LiEu3N2 in P-3m1 by DFT-r2SCAN -> formation energy -0.87 eV/atom
PaO2I in P-3m1 by DFT-HSE06 -> calculated least direct gap 1.57 eV
TaVO3(OH) in P2_1 by r²SCAN+rVV10 -> formation energy -2.49 eV/atom
KAuTe2 in Pmmm by DFT-r2SCAN -> volume 36.8 Å³/atom
Li3VO4 in Pmn21 by DFT-PBE -> magnetic moment 0.00 μB/atom
Sc5Ni2Te2 in Cmcm by DFT-PBE -> formation energy -0.76 eV/atom
CsHgBr3 in Pm-3m by r²SCAN+rVV10 -> formation energy -1.17 eV/atom
Cs3Ag3P2 in R-3m by DFT-HSE06 -> calculated band gap 2.11 eV
SrZnSi2O6 in P1 by DFT-PBE -> density 3.69 g/cm³, energy above competing phases 101 meV/atom, cohesive energy 5.60 eV/atom
Cs2TeCl4F2 in I4/mmm by DFT-HSE06 -> calculated least direct gap 3.78 eV
SrLaNi4P4 in P4/mmm, spin-unpolarized by DFT-r2SCAN -> volume 16.4 Å³/atom
BaMgGe in Pnma by DFT-HSE06 -> magnetic moment 0.00 μB/atom
Li6Sb4S9 in C2/m by DFT-r2SCAN -> formation energy -0.85 eV/atom
NdIr2B2 in Fddd by DFT-PBE -> density 12.04 g/cm³, energy above competing phases -96 meV/atom, states at Fermi level 0.44 per eV per atom
TlAuBr4 in C2/m by DFT-HSE06 -> calculated least direct gap 1.42 eV
Li2ZrF6 in P-31m by r²SCAN+rVV10 -> formation energy -3.72 eV/atom
Au3Se2Br in Cmcm by r²SCAN+rVV10 -> volume 24.8 Å³/atom
Cs4Au4Hg in P-3m1 by DFT-PBE -> magnetic moment 0.00 μB/atom
SrMn3O6 in R3 by DFT-r2SCAN -> volume 12.9 Å³/atom
YbLuO3 in R3c by DFT-r2SCAN -> formation energy -3.61 eV/atom
Ni5F12 in P312 by r²SCAN+U -> largest atomic moment 1.74 μB, magnetisation 0.00 T, lead of parallel spins over the best other order -20 meV per magnetic atom
PbLuAuSe3 in C2/m by rev-vdW-DF2 -> density 8.40 g/cm³, energy above competing phases 68 meV/atom
GaAlSiO4 in P6_3 by DFT-r2SCAN -> density 3.11 g/cm³, energy above competing phases 155 meV/atom, cohesive energy 5.78 eV/atom
Rb2FeF6 in I4/mmm by r²SCAN+U -> density 3.69 g/cm³, energy above competing phases -27 meV/atom
Ag2HgI4 in I-4 by DFT-HSE06 -> calculated band gap 2.22 eV [observed: Ag2HgI4 (I-4): band gap 2.45 eV (nanostructure, diffuse reflectance)]
LiGaSi in P63mc by DFT-r2SCAN -> density 3.59 g/cm³, cohesive energy 3.27 eV/atom, states at Fermi level 0.02 per eV per atom
PbHfO3 in Pnma by DFT-HSE06 -> calculated least direct gap 3.39 eV [observed: PbHfO3 (perovskite, Pbam): band gap 3.4 eV (optical measurement)]
Ba3Fe8Ge2As6 in Amm2 by DFT-r2SCAN -> formation energy -0.45 eV/atom
RuOF in Pmn2_1, transition: Néel by r²SCAN linear response -> mean-field Néel temperature by linear response 79 K, Curie-Weiss temperature by linear response -36 K, magnon bandwidth by linear response 97 meV, magnon speed by linear response 38.9 km/s
BeBON in R3m by DFT-r2SCAN -> magnetic moment 0.00 μB/atom
Rb2OsO4 in P-62m by DFT-r2SCAN -> formation energy -1.52 eV/atom
Ba4Hg5O8I2 in C2/m by DFT-r2SCAN -> share of O p in the valence edge 81 %